Simulation summary

## CdIn2SnO6 [P-6m2]
r²SCAN results
volume: 13.9 Å³ per atom

## L1₁-ordered PtCu, +0.5% (0001) biaxial strain
PBEsol results
volume: 13.5 Å³ per atom

## HfZr2SnO8 [Amm2]
PET-OMat-S (machine-learned potential) results
volume: 11.6 Å³ per atom

## ZrNbC2 [Pmmn]
r²SCAN results
volume: 12.1 Å³ per atom

## ordered GaAs0.2Sb0.8 [P4/mmm]
PET-OMAD-S (machine-learned potential) results
volume: 21.8 Å³ per atom

## Hf3Zr2TiN6 [Cm]
MACE-MPA-0 (machine-learned potential) results
volume: 11.6 Å³ per atom

## sellaite (magnesium fluoride), -3.6% (001) biaxial strain
PET-OMAD-S (machine-learned potential) results
volume: 10.5 Å³ per atom
measured: unstrained MgF2 (P42/mnm): volume 10.73 Å³/atom (diffraction)

## TiGe [F-43m]
r²SCAN results
volume: 24.6 Å³ per atom